DFT results

With DFT-r2SCAN, we obtain for SnPbAuNi [No. 156] a volume of 20.6 Å³/atom.
Calculations on AlNi2P2 [No. 139] with DFT-r2SCAN yield a formation energy of -0.24 eV/atom.
With DFT-PBE, we obtain for tungsten diphosphide [No. 12] a calculated band gap of 0.00 eV. Experiment gives WP2 (Cmc21) a band gap of 0 eV (a metal, no gap).
Calculations on VLiN2 [No. 9] with DFT-r2SCAN yield a calculated least direct gap of 1.47 eV.
Calculations on NiTa4 [No. 87] with DFT-PBE yield a volume of 16.9 Å³/atom.
With r2SCAN+rVV10, we obtain for CuLi2N [No. 62] a formation energy of -0.36 eV/atom.
Calculations on VBa2Si2O7Br [No. 100] with r2SCAN+U yield a volume of 15.5 Å³/atom.
With DFT-r2SCAN, we obtain for CsNbCl6 [R-3m] an electronic permittivity by r2SCAN of 3.42.
With DFT-HSE06, we obtain for PtBe2S3 [No. 131] a calculated least direct gap of 2.64 eV.
With PBE0, we obtain for matlockite-type barium bromide fluoride a formation energy of -3.33 eV/atom.
Calculations on Ni2Co10Mn3Sc3 [No. 8] with DFT-r2SCAN yield a largest atomic moment of 3.86 μB, a magnetisation of 1.37 T, a size of the spin polarisation at Fermi level of 65 % and a lead of parallel spins over the best other order of 54.4 meV per magnetic atom.
With r2SCAN0, we obtain for Rb2TlScF6 [Fm-3m] a formation energy of -3.37 eV/atom.
With r2SCAN+rVV10, we obtain for tetragonal potassium acid fluoride a volume of 12.9 Å³/atom. Measurements on it find a volume of 13.68 Å³/atom (diffraction).
With DFT-r2SCAN, we obtain for alpha-moly disilicide (103) a surface energy of 2.42 J/m2.
Calculations on NaScF4 [I41/a] with DFT-r2SCAN yield a volume of 11.7 Å³/atom. In the lab, NaScF4 (P31) shows a volume of 12.50 Å³/atom (293 K, diffraction).
Calculations on 4H-CdI2 [P63mc] with r2SCAN+rVV10 yield a bulk modulus of 19 GPa. In the lab, CdI2 (phase not stated) shows a bulk modulus of 17.4 GPa.
Calculations on MgTl3OF5 [No. 107] with DFT-HSE06 yield a calculated least direct gap of 3.43 eV.
With DFT-r2SCAN, we obtain for AlCs2HF4 [No. 123] a calculated band gap of 4.91 eV.
With r2SCAN+rVV10, we obtain for SrLu2O2F4 [P21/c] a net magnetic moment of 0.00 μB/atom.
Calculations on Tl3HfLu4 [No. 140] with DFT-r2SCAN yield a bulk modulus of 73 GPa.
With r2SCAN+U+rVV10, we obtain for iron(III) tellurate [No. 4] a formation energy of -1.47 eV/atom.
Calculations on AlK2RbP2 [No. 72] with HSEsol yield a formation energy of -0.54 eV/atom.
With DFT-r2SCAN, we obtain for TcLiO3 [No. 161] a net magnetic moment of 0.00 μB/atom.
With r2SCAN+U, we obtain for VNbCoLiO6 [No. 1] a formation energy of -2.41 eV/atom.
With r2SCAN+rVV10, we obtain for InHg2AgTe4 [No. 121] a volume of 34.1 Å³/atom.
Calculations on Tl2Y2SnS5 [R3m] (gap: HSE06, wavelength: 589, thickness: 500) with r2SCAN+rVV10 with independent particles and HSE06's gap, where absorption reaches 1 per μm (remark: by direct transitions alone, 0.71 eV above the indirect gap) yield a photon energy at which absorption reaches 1 per μm of 1.42 eV.
With DFT-HSE06, we obtain for NaKSO4 [No. 40] a calculated band gap of 6.67 eV.
Calculations on Bi3O3ClF2 [No. 129] with DFT-PBE yield a net magnetic moment of 0.00 μB/atom.
With DFT-r2SCAN, we obtain for SnCa4NaSi2 [No. 140] a formation energy of -0.56 eV/atom.
Calculations on Mn2LiH4 [No. 227] with DFT-r2SCAN yield a formation energy of -0.13 eV/atom.
Calculations on Li3Ni4O8 [R-3] with r2SCAN+U yield a density of 4.79 g/cm³ and an energy above competing phases of 16 meV/atom.
Calculations on Sb3AsS6 [No. 2] with r2SCAN+rVV10 yield a volume of 25.5 Å³/atom.